First-principles data

formula; symmetry; system; measured; functional; remark; calculated E_gap [eV]
In2Al3As2Sb3; R3m, No. 160; -3% biaxial strain in the (0001) plane; -; evGW@r²SCAN; -; 1.31
Ti2TaWN2; P4mm, No. 99; -; -; HSE06 hybrid DFT; -; 0.00
SiP (silicon phosphide); R-3m, No. 166; +2% biaxial strain in the (0001) plane, other dimensions held; unstrained SiP (Cmc21): band gap = 1.71 eV; HSE06+D3(BJ); -; 0.96
CaPtAuIn; R3m; on the lattice of SrPtAuIn; -; DFT (PBEsol); -; 0.00
Fe2Al3; P-3m1, No. 164; on the lattice of Fe2Ga3; -; PBEsol+SOC; -; 0.00
BaTiS3 (barium titanium sulfide); R-3c, No. 167; on the lattice of BaHfS3; unstrained BaTiS3 (quasi-1D hexagonal, P63cm): band gap = 0.28 eV (optical absorption); HSE06 hybrid DFT; -; 0.82
Mg4HfSiO8; F-43m, No. 216; -; -; r2SCAN meta-GGA; -; 5.18
In2Ga2AlP5; Imm2; -; -; GW (G0W0@HSE06); -; 2.18
otavite (CdCO3); R-3c; at 6 GPa; -; M08-HX; -; 8.40
Pb5S3Te2; C2/m, No. 12; -; -; HSE06 hybrid DFT; -; 0.95
CsK2InCl6; R3, No. 146; -2% biaxial strain in the (0001) plane; -; r2SCAN meta-GGA; -; 4.43
AlB2N3; P3m1, No. 156; -1% biaxial strain in the (11-20) plane; -; PBE0; -; 5.11
CdZnPb2Bi4; I-4; -; -; r2SCAN meta-GGA; -; 0.00
Y2ScInO; P4/mmm; -; -; DFT (PBEsol); -; 0.00
MgSnAsSb; R3m, No. 160; -; -; optB88-vdW; -; 0.00
Cu2InSnSb2; R3m, No. 160; on the lattice of Au2InSnSb2; -; HISS; doubtful: it relaxed to a cell whose proportions differ from the given one's by over 8%; 0.00
PdCdF6; R-3, No. 148; -; -; GW (G0W0@r²SCAN); -; 4.90
GaSbO3; R3m, No. 160; -; -; M06-HF; -; 10.97
VWCN; Pm; -; -; HSE06 hybrid DFT; -; 0.00
Sn3GeO4; I4mm, No. 107; -; -; HSE06 hybrid DFT; -; 0.61
HfRuN; P4/nmm; -; -; HSE06 hybrid DFT; -; 0.00
Pd2P; Fm-3m, No. 225; on the lattice of Cu2P; -; HSE06 hybrid DFT; -; 0.00
HfMoZn4; F-43m, No. 216; -; -; PBEsol+DMFT; -; 0.00
MgZn5S4Se2; P3m1, No. 156; -; -; HSE06 hybrid DFT; -; 2.78
Pb4SSe2Te; R3m; +3% biaxial strain in the (11-20) plane; -; optB86b-vdW; -; 0.57
CaBr3; P-1, No. 2; on the lattice of SrBr3; -; SOGGA11-X; -; 4.39
α-krypton difluoride; -; at 6 GPa; -; HISS; -; 5.94
CsRbMg2Sb2; P4mm, No. 99; -; -; DD-r²SCANH; -; 1.97
TiTaCu; P4/nmm, No. 129; at 3 GPa; -; HSE06 hybrid DFT; -; 0.00
PtAl3; P21/m, No. 11; -; -; HISS; -; 0.00
SrAgO2; C2/m, No. 12; -1.2% uniaxial strain along [001]; -; SOGGA11-X; -; 3.27
GaCl2I; P-1, No. 2; at 1 GPa; -; HSE06+D3; -; 4.28